Compound & Space group & System & experiment & Method & Result \\
\hline
trigonal InGaAlN3 & P3m1 & - & - & GGA-PBEsol & elastic constant C33 360.0 GPa; elastic constant C44 66.65 GPa; Poisson's ratio (Hill average) 0.291; Vickers hardness (empirical estimate) 12.38 GPa; longitudinal speed of sound in a polycrystal 7.001 km/s; transverse speed of sound in a polycrystal 3.800 km/s \\
trigonal In2AlAs3 & P3m1 & - & - & GGA-PBEsol & elastic constant C33 114.8 GPa; elastic constant C44 26.30 GPa; Poisson's ratio (Hill average) 0.287; Vickers hardness (empirical estimate) 4.539 GPa; longitudinal speed of sound in a polycrystal 4.461 km/s; transverse speed of sound in a polycrystal 2.439 km/s \\
hexagonal beryllium & P6_3/mmc & under 6 GPa pressure & Be (P63/mmc) at ambient pressure: C44 = 162.5 GPa (single crystal, 298 K, adiabatic), Poisson's ratio = 0.032 (polycrystal, 295 K), longitudinal speed of sound = 12.89 km/s (polycrystal, 295 K), transverse speed of sound = 8.97 km/s (polycrystal); Be (hexagonal, P63/mmc) at ambient pressure: C33 = 336 GPa (single crystal, 298 K, adiabatic), Debye temperature = 1000 K (mean characteristic temperature) & GGA-PBEsol & elastic constant C33 425.9 GPa; elastic constant C44 177.8 GPa; Poisson's ratio (Hill average) 0.073; longitudinal speed of sound in a polycrystal 13.68 km/s; transverse speed of sound in a polycrystal 9.284 km/s; elastic Debye temperature 1539 K \\
trigonal CdZn2Sb2 & P-3m1 & - & - & GGA-PBEsol & elastic constant C33 95.42 GPa; elastic constant C44 15.34 GPa; Poisson's ratio (Hill average) 0.349; longitudinal speed of sound in a polycrystal 3.407 km/s; transverse speed of sound in a polycrystal 1.643 km/s; elastic Debye temperature 192.3 K \\
rhombohedral ordered Sc0.5Al0.5N & R3m & - & - & GGA-PBEsol & elastic constant C33 332.3 GPa; elastic constant C44 31.55 GPa; Poisson's ratio (Hill average) 0.348; longitudinal speed of sound in a polycrystal 8.473 km/s; transverse speed of sound in a polycrystal 4.096 km/s; elastic Debye temperature 593.3 K \\
trigonal ordered In0.5Al0.5Sb & P3m1 & - & - & GGA-PBEsol & elastic constant C33 97.12 GPa; elastic constant C44 19.08 GPa; Poisson's ratio (Hill average) 0.285; Vickers hardness (empirical estimate) 3.618 GPa; longitudinal speed of sound in a polycrystal 3.985 km/s; transverse speed of sound in a polycrystal 2.184 km/s \\
akimotoite (MgSiO3) & R-3 & at 9 GPa & MgSiO3 (R-3) at ambient pressure: Debye temperature = 943 K (from elastic constants, from the density and sound velocities measured by Weidner and Ito); MgSiO3 (akimotoite, R-3) at ambient pressure: Poisson's ratio = 0.24; MgSiO3 (ilmenite structure, R-3) at ambient pressure: C33 = 382 GPa (298 K); MgSiO3 (ilmenite, R-3): longitudinal speed of sound = 10.11 km/s (298 K, isotropic aggregate (VRH)); MgSiO3 (ilmenite, R-3) at ambient pressure: C44 = 106 GPa (single crystal), transverse speed of sound = 5.89 km/s (298 K, isotropic average from elastic moduli) & GGA-PBEsol & elastic constant C33 403.4 GPa; elastic constant C44 122.3 GPa; Poisson's ratio (Hill average) 0.257; longitudinal speed of sound in a polycrystal 10.44 km/s; transverse speed of sound in a polycrystal 5.969 km/s; elastic Debye temperature 968.4 K \\
tetragonal SrCd2Si2 & I4/mmm & - & - & GGA-PBEsol & elastic constant C33 92.07 GPa; elastic constant C44 33.27 GPa; Poisson's ratio (Hill average) 0.300; longitudinal speed of sound in a polycrystal 4.211 km/s; transverse speed of sound in a polycrystal 2.250 km/s; elastic Debye temperature 267.3 K \\